First-principles data

IrFe3Zr2 (No. 166)
functional: r²SCAN
cell volume per atom: 15.5 Å³/atom

Mo7MnBr16Cl8 (No. 8)
functional: r²SCAN+U+rVV10
cell volume per atom: 28.4 Å³/atom

PbCuY (No. 186)
functional: r²SCAN
cell volume per atom: 22.4 Å³/atom

TbBiV2O8 (I-4m2)
functional: HSE
cell volume per atom: 13.8 Å³/atom

Lu4Ba3O9 (No. 155)
functional: r²SCAN+rVV10
cell volume per atom: 16.0 Å³/atom
lab value: Lu4Ba3O9 (R3): volume 16.24 Å³/atom (diffraction)

Nb4Ta4Ag7LiO24 (No. 107)
functional: HSE
cell volume per atom: 12.4 Å³/atom

TaInMg2O6 (No. 146)
functional: r²SCAN
cell volume per atom: 11.3 Å³/atom

MoV3C (No. 12)
functional: GGA-PBEsol
cell volume per atom: 12.1 Å³/atom